Calculated properties

At the PBE level, the Al(Si) defect (site 2 of 5) in SnSi5Ge6 (space group No. 156) (substituted fraction x = 1/20) shows a calculated energy gap between occupied and unoccupied states of 0.000 eV.
At the vdW-DF-cx level, a two-dimensional (2D) nanosheet of indium iodide InI shows a CBM depth below vacuum of 2.82 eV.
According to r2SCAN+D3(BJ)-ATM, Ta2O5 (space group Cmmm) has a calculated minimum vertical band gap of 3.331 eV. Experiment gives Ta2O5 (Amm2) a band gap of 4.0 eV (powder, diffuse reflectance).
At the SevenNet-0 (machine-learned potential) level, a neutral Ga-on-Au antisite in Au4Al5Ga3 (space group P-43m) (24-atom cell, from the pure elements) shows an E_f of 1.08 eV.
According to optB86b-vdW, the Sb(Rh) defect in rutile-type RhO2 (substituted fraction x = 1/8) has a density of electronic states g(E) within roughly 0.4 eV on either side of the Fermi level of 0.503 states/eV per atom.
At the PBE level, a two-dimensional (2D) nanosheet of Si4H (F substituted for the outermost H atoms) shows an ionization potential (IP) of 6.66 eV.
According to PBE, the Sb(Mo) defect in 2H-MoS2 (space group No. 194) (x_Sb = 12.5%) (remark: doubtful) has a total magnetic moment per cell of 0.109 μ_B and a maximum local spin moment of 0.020 μ_B.
At the HSE06@PBE level, a two-dimensional (2D) nanosheet of WSSe (space group No. 160) (1L) shows a calculated Eg of 2.28 eV. Experimentally, WSSe (R3m) has an optical gap of 1.84 eV (film, 1 layer, photoluminescence band centre).
At the HSE06@PBE level, a two-dimensional (2D) nanosheet of InGaSeTe (space group No. 8) (3 monolayers) (remark: doubtful) shows a CBM depth below vacuum of 4.12 eV.
At the r²SCAN level, the (110) surface of half-Heusler ScAuSn (space group F-43m) (16.1 Å film) shows a work function Φ of 4.11 eV.
At the PBEsol level, the (001) surface of ThPd (space group Pnma) (5.8 Å film) shows a surface energy γ of 1.54 J m⁻².
At the r²SCAN level, the (001) surface of molybdenum cobalt boride MoCo2B4 (space group No. 71) (t_film = 12.4 Å) shows a density of electronic states g(E) within roughly 0.2 eV on either side of the Fermi level of 0.362 states/eV per atom.
At the PBEsol level, the (100) surface of monoclinic GaAlO3 (t_film = 6.0 Å) shows an ionization potential (IP) of 7.22 eV.
According to r2SCAN+rVV10, a sheet of GeSb2Te4 (space group R3m) (1 layer) (remark: doubtful) has a CBM depth below vacuum of 4.16 eV.
According to PBE, the (11-20) surface of W2CO (space group P3m1) (8.8 Å film) has a density of electronic states g(E) within roughly 0.2 eV on either side of the Fermi level of 0.342 states/eV per atom.
According to PBEsol, a neutral P vacancy (next to 2 Ga and 2 In) in In2Ga2AlP5 (space group Cm) (30-atom cell) (remark: doubtful) has a total magnetic moment per cell of 0.497 μ_B and a maximum local spin moment of 0.101 μ_B.
According to r²SCAN, the Zr-Au compound Zr2Au (space group No. 139) has an average volume per atom of 21.1 Å³/atom. Experimentally, it has a volume of 20.52 Å³/atom (diffraction).
According to r²SCAN, a neutral F vacancy in rutile MnF2 (space group P42/mnm) (24-atom cell) has a total magnetic moment per cell of 1 μ_B and a maximum local spin moment of 4.272 μ_B.
At the PBE+D3(BJ) level, a two-dimensional (2D) nanosheet of TaSSe (space group No. 186) (2 monolayers) shows a cleaving energy of 0.61 J m⁻².
According to PBE, TaW2Si6 (space group Fmmm) has a unit cell dimension a of 4.596 angstrom, a unit-cell parameter b of 7.967 angstrom and a unit-cell parameter c of 13.78 angstrom.
At the PBEsol+D3(BJ) level, a sheet of Sb2Se2Te shows a CBM depth below vacuum of 4.86 eV.
At the r²SCAN level, the (010) surface of hafnium titanium carbide HfTiC (space group No. 65) (t_film = 11.5 Å) shows an avg. NN distance rNN of 2.168 angstrom, a distance between the top and bottom atomic planes of the slab of 10.54 angstrom and a minimum interatomic distance of 2.127 angstrom.
According to PBEsol, Hg6SeTe5 (space group No. 8) has an enthalpy of formation of -0.18 eV per atom.
At the PET-OMat-S (machine-learned potential) level, a neutral Cu interstitial in MgZnO2 (space group P3m1) (36-atom cell, from the pure elements) shows an E_f of 3.66 eV.